Computed values

According to DFT-r2SCAN, RbTe3 in C2/m, #12 has a calculated band gap of 0.00 eV. According to DFT-HSE06, Co3Ni2 in P4/mmm, #123 (+2.25% biaxial (110) strain at constant perpendicular cell length) has a magnetic moment of 1.42 μB/atom. Experiment gives unstrained Co0.6Ni0.4 (alloy, Fm-3m) a saturation moment per atom of 1.33 μB. At the GW (G0W0 from r2SCAN) level, AsCl5 (arsenic pentachloride) in C2/m, #12 shows a calculated band gap of 3.11 eV. According to B3LYP, AuOSY in Cmme, #67 has a calculated band gap of 1.68 eV. At the r2SCAN+SOC level, Zr2S in P63/mmc (at 10 GPa) shows a density of states within about 0.2 eV of the Fermi level of 0.379 states/eV per atom. At the DFT-HSE06 level, Be3S4Te2Zn3 in P3m1, #156 (under biaxial strain of -0.75% in the (0001) plane) shows a volume of 19.5 Å³/atom. According to SevenNet-l3i5 (machine-learned potential), HfLa2O6Sr in R-3, #148 has a bulk modulus of 95 GPa. At the revTPSS level, CoRhTi4 in P4/mmm, #123 shows a density of states within about 0.2 eV of the Fermi level of 0.682 states/eV per atom. According to r2SCAN+D3(BJ), Al2CdO6Sn in P-3m1, #164 (under biaxial strain of +2% in the (0001) plane) has a lattice constant a of 3.219 Å, a density of 5.624 g/cm³, a mean distance to the nearest neighbour of 1.914 Å, a shortest distance from Al to its first shell of neighbours of 1.697 Å and a longest distance from Al to its first shell of neighbours of 1.908 Å. According to DFT-HSE06, La8S3Sb2Sc2Se in C2/m, #12 has a formation energy of -1.27 eV/atom. At the DFT-r2SCAN level, L10 RhV shows a density of states within about 0.2 eV of the Fermi level of 1.037 states/eV per atom, a mean Fermi velocity of 4.554 10⁵ m/s, a shear modulus (Hill average) of 100.5 GPa, a Young's modulus (Hill average) of 266.4 GPa, an elastic constant C11 of 443.6 GPa and an elastic constant C12 of 128.8 GPa. According to MACE-MPA-0 (machine-learned potential), AgSn2Sb in P4/mmm has a bulk modulus of 46 GPa. At the PET-OMat-S (machine-learned potential) level, BiMgSc in P4/nmm, #129 shows a lowest optical phonon at the zone centre (negative if imaginary) of 59.09 cm⁻¹. According to DFT-r2SCAN, CdPb3Se4 in Amm2, #38 (at p = 4 GPa) has a median energy of the optical transitions of 3.070 eV. At the DFT-r2SCAN level, VF3 (vanadium(III) fluoride) in Pm-3m, #221 shows a volume of 14.3 Å³/atom. When VF3 (R-3c) is measured, the volume is 12.95 Å³/atom (diffraction). According to DFT-r2SCAN, VWO5 in Cm has a calculated band gap of 0.31 eV.